{"formula": "Ba2 Gd1 In1 Se5", "sg": "Cmc2₁", "xc": "HSE06", "theoretical band gap [eV]": 2.0, "measured": "band gap = 2.24 eV (diffuse reflectance)"}
{"formula": "RuPd16Si15", "sg": "Cm", "xc": "r2SCAN", "volume [Å³ per atom]": 15}
{"formula": "Hf1 O1 Zr1", "sg": "P3m1", "case": "(0001) surface plane", "xc": "RPBE", "remark": "on the first side of (0001), next to Zr", "barrier to splitting gaseous NH3 in RPBE [eV]": 0.38, "barrier to splitting adsorbed NH3 in RPBE [eV]": 0.71, "transition-state energy for splitting NH3 in RPBE [eV]": 0.375, "energy of NH3's fragments side by side in RPBE [eV]": -1.76}
{"formula": "Ga15 Mo1 Se40", "sg": "P1", "xc": "r²SCAN+rVV10", "remark": "the magnetic order is undecided", "largest atomic moment [μB]": 0.77, "magnetisation [T]": 0.01, "lead of parallel spins over the best other order [meV per magnetic atom]": 0.0}
{"formula": "pyrochlore thulium stannate", "xc": "HSE06", "remark": "4f moments left out", "net moment [μB per atom]": 0.0}
{"formula": "O7 Ta2 Zn2", "sg": "C2/m", "xc": "r²SCANh", "net moment [μB per atom]": 0.0}
{"formula": "Ag2 B1 Ga1 S4", "sg": "I4̄", "xc": "r2SCAN", "density [g/cm³]": 4.69, "energy above competing phases [meV/atom]": 22, "cohesive energy [eV/atom]": 3.79}
{"formula": "wurtzite zinc oxide", "xc": "r2SCAN", "energy of formation [eV per atom]": -1.6, "measured": "formation enthalpy = -350.5 kJ/mol (hexagonal, 298 K)"}